DFT results

tetragonal Ni3 Pd1 (I4/mmm, tetragonal) by r²SCAN => bulk modulus K 205 GPa
monoclinic Ca1 Cs2 Mg2 Te4 (C2/m, monoclinic) by PET-OMat-S (machine-learned potential) => bulk modulus K 17 GPa
tetragonal Co1 Ni2 Zn1 (P4mm, tetragonal) by MACE-MPA-0 (machine-learned potential) => bulk modulus K 174 GPa
trigonal Hf1 S2 Se4 Zr2 (P3m1, trigonal) by r²SCAN+D3(BJ) => bulk modulus K 36 GPa
tetragonal Cu4 Hf3 Ta1 (P4/mmm, tetragonal) by MACE-MPA-0 (machine-learned potential) => bulk modulus K 128 GPa
monoclinic Ta2 Ti3 (C2/m, monoclinic) by EAM (force field) => bulk modulus K 132 GPa
trigonal In2 Lu1 O6 Y1 (P-3m1, trigonal) by MACE-MPA-0 (machine-learned potential) => bulk modulus K 156 GPa
hexagonal In1 Mn1 Nb1 (P63/mmc, hexagonal) by MACE-MPA-0 (machine-learned potential) => bulk modulus K 117 GPa
trigonal Al3 Co1 Ni2 (P-3m1, trigonal) by GGA-PBEsol => bulk modulus K 179 GPa
cubic Co4 In1 U1 (F-43m, cubic) by PET-OMat-S (machine-learned potential) => bulk modulus K 158 GPa
monoclinic As1 Mg2 P3 Sn2 (C2, monoclinic) by GGA-PBEsol => bulk modulus K 58 GPa
trigonal Br2 Fr3 H1 (P-3m1, trigonal) by HSEsol => bulk modulus K 11 GPa
AlB2-type WB2 (P6/mmm, hexagonal) by GGA-PBEsol => bulk modulus K 340 GPa; vs measured: WB2 (P63/mmc): bulk modulus = 349 GPa (powder, ultrasonic)
tetragonal Ag6 Ga1 Hg1 (P4/mmm, tetragonal) by GGA-PBEsol => bulk modulus K 110 GPa
monoclinic Ga1 I4 In2 K1 (P2/m, monoclinic) by GGA-PBEsol => bulk modulus K 17 GPa
monoclinic Cl2 Ge1 Se1 Sr4 (P2/m, monoclinic) by PET-OMAD-S (machine-learned potential) => bulk modulus K 26 GPa
cubic O1 Pb1 (Fm-3m, cubic), with the lattice vectors of BaO by r²SCAN => bulk modulus K 39 GPa; vs measured: unstrained O1 Pb1 (massicot, Pbcm): bulk modulus = 22.7 GPa (single crystal, isothermal, single-crystal XRD compression)
cubic Ag3 Li1 (Pm-3m, cubic), with the lattice vectors of PtAg3 by GGA-PBEsol => bulk modulus K 81 GPa
Ba4Zn2Al (R-3m) by GGA-PBEsol => bulk modulus K 17 GPa
beta-PdCu by PET-OMAD-S (machine-learned potential) => bulk modulus K 168 GPa
MoFe2Pt3 (P4/mmm) by MACE-MPA-0 (machine-learned potential) => bulk modulus K 231 GPa
orthorhombic Fe2 Ni1 Pd3 Pt2 (Amm2, orthorhombic) by PET-OMat-S (machine-learned potential) => bulk modulus K 100 GPa
trigonal F6 Ge1 Mg1 (P-31c, trigonal) by SevenNet-0 (machine-learned potential) => bulk modulus K 39 GPa
cubic In2 N1 Sc6 (Fm-3m, cubic) by r²SCAN => bulk modulus K 80 GPa